A neutral Si vacancy (site 6 of 7) in SnSi7 (space group P21/m) (32-atom cell, Si-rich) was studied in PET-MAD-S 1.6 (machine-learned potential), where its ΔEf equals 3.21 eV. Within HSE06, cubic YNp₃Sb₄ (space group Pm-3m, no. 221) is found to have a magnetic moment of 1.50 μB per atom. The point defect Ag_Pd in orthorhombic Sc₅Pd₄Si₆ (space group Immm, no. 71) (25% Ag-doped) was studied in MN15-L (remark: doubtful: the average over energy may be far from the value at the Fermi level itself, and can even change the other way), where its DOS near EF (about ±0.4 eV) equals 0.332 states/eV per atom. monoclinic TiV₃O₈ (space group Pm, no. 6) was studied in LDA, where its max. atomic spin moment ms equals 1.159 μB. Ni4Au3In3 (space group P2/m) was studied in HSE06, where its calculated band-gap energy equals 0.00 eV. orthorhombic SnZrS₃ (space group Pnma, no. 62) was studied in r2SCAN0, where its calculated maximum bandgap in the neighbourhood of the Fermi energy equals 2.577 eV and its calculated HOMO-LUMO gap equals 2.577 eV. As measured, SnZrS3 (Pnma) has a band gap of 1.21 eV (powder, optical measurement). ilmenite-type sodium manganese trichloride was studied in HSE06, where its calculated maximum bandgap in the neighbourhood of the Fermi energy equals 5.299 eV, its calculated HOMO-LUMO gap equals 5.299 eV and its max. atomic spin moment ms equals 4.583 μB. Within HSEsol, the point defect Hᵢ⁰ in monoclinic MnAuO₃ (space group P2₁/m, no. 11) (30 atoms per supercell) (remark: not the ground state) is found to have a calculated maximum bandgap in the neighbourhood of the Fermi energy of 1.159 eV, a calculated HOMO-LUMO gap of 0.477 eV, a total spin moment ms of the cell of 25 μB and a max. atomic spin moment ms of 3.935 μB. tetragonal Mo₂Pd₃(001) surface (space group I4/mmm, no. 139) (9.9 Å thick) was studied in LDA, where its DOS near EF (about ±0.2 eV) equals 0.863 states/eV per atom. Within PBEsol, the point defect Sb_Cu in Cu3Au-type PtCu₃ (sublattice concentration 1/24) is found to have a DOS near EF (about ±0.4 eV) of 0.336 states/eV per atom. Within PBEsol, orthorhombic BaCaZnBi₂ (space group Cmc2₁, no. 36) is found to have a cell volume per atom of 32.0 A^3/atom. Within HISS, rhombohedral Sc₄HfAl₂(10-11) surface (space group R-3m, no. 166) (8.2 Å thick) is found to have a calculated band-gap energy of 0.00 eV. Within PBEsol, Cu2Sn2P3Sb (space group C2) is found to have a calculated band-gap energy of 0.00 eV. Within PBEsol, Se substituting for Al in Al2O3 (space group Pbcn) (1 in 16) is found to have a calculated HOMO-LUMO gap of 0.601 eV. Within PBEsol, a vanadium substitutional on niobium in Heusler NbCo₂Al (sublattice concentration 1/8) is found to have a substitutional energy of 0.16 eV. A neutral Sn vacancy in NbPt6Sn (space group P4/mmm) (32-atom cell) was studied in MS-B86bl, where its DOS near EF (about ±0.4 eV) equals 0.474 states/eV per atom. Within PBEsol, cubic DyAg₂In (space group Fm-3m, no. 225) (remark: doubtful: the cells may be in different spin or electronic states, so their differences needn't come from the stated change) is found to have a DOS near EF (about ±0.4 eV) of 1.746 states/eV per atom and a degree of spin polarisation around EF of -77.16 %. orthorhombic K₂Ag₂GeSe₄ (space group Fddd, no. 70) was studied in SG4 (remark: doubtful: it includes the strain energy of another functional's geometry), where its E_f equals -0.57 eV atom⁻¹. The point defect V_As⁰ in a sheet of SrGe₂As₂ (35 atoms per supercell) was studied in r²SCAN, where its total spin moment ms of the cell equals 1 μB and its max. atomic spin moment ms equals 0.097 μB. Within LDA, the (001) surface of V (space group Pm-3n) (8.9 Å film) (remark: doubtful: it includes the strain energy of another functional's geometry) is found to have a surface energy of 2.94 J m-2. Experiment gives V (bcc, Im-3m) a mean surface energy of 2.5 J/m². The (110) surface of IrCo2Ni2Al5 (space group P4mm) (6.1 Å film) was studied in r2SCAN+rVV10, where its magnetic moment equals 0.15 μB per atom. Pt4ZnAu3 (space group Fmm2) was studied in SG4, where its cell volume per atom equals 15.5 A^3/atom. monoclinic CaLa₂Ni₄Ga₂ (space group C2/m, no. 12) was studied in PBEsol, where its cell volume per atom equals 18.7 A^3/atom. The (001) surface of Rh2In9 (space group P21/c) (4.8 Å film) was studied in HSE06 (remark: doubtful: it includes the strain energy of another functional's geometry), where its surface energy equals 0.85 J m-2. The point defect Sb_Hg (next to 2 Se and 2 Te) in orthorhombic Hg₃ZnSeTe₃ (space group Pmm2, no. 25) (sublattice concentration 1/12) was studied in r²SCAN, where its calculated maximum bandgap in the neighbourhood of the Fermi energy equals 0.550 eV and its calculated HOMO-LUMO gap equals 0.000 eV. Within vdW-DF-cx, the (100) surface of MgHf2Ni2 (space group P4/mbm) (14.4 Å film) is found to have an electron work function of 3.96 eV. rhombohedral Co₃Ni₂(0001) surface (space group R-3m, no. 166) (10.0 Å thick) was studied in EAM (force field), where its surface energy equals 1.79 J m-2. tetragonal VPd(110) surface (space group P4/mmm, no. 123) (3.8 Å thick) was studied in r²SCAN, where its DOS near EF (about ±0.2 eV) equals 1.301 states/eV per atom. A neutral Mg vacancy in Ba3CaMg2 (space group P4/mmm) (24-atom cell, from the pure elements) was studied in vdW-DF-C09 (remark: doubtful: it includes the strain energy of another functional's geometry), where its ΔEf equals 1.56 eV. Tl substituting for In in La3In4Ge (space group I4/mcm) (1 in 16) was studied in r²SCAN, where its cell length a equals 8.681 angstrom, its length of lattice vector c equals 12.19 angstrom and its volumetric strain based on volume per atom equals 0.087 %. Within HSE06, trigonal CsPbBiCl₆(11-20) surface (space group P312, no. 149) (7.3 Å thick) is found to have a conduction band minimum below the vacuum level of 2.75 eV. Within PBEsol, Hg substituting for In in Ta7In (space group Cmmm) (25% Hg) is found to have a DOS near EF (about ±0.4 eV) of 0.818 states/eV per atom.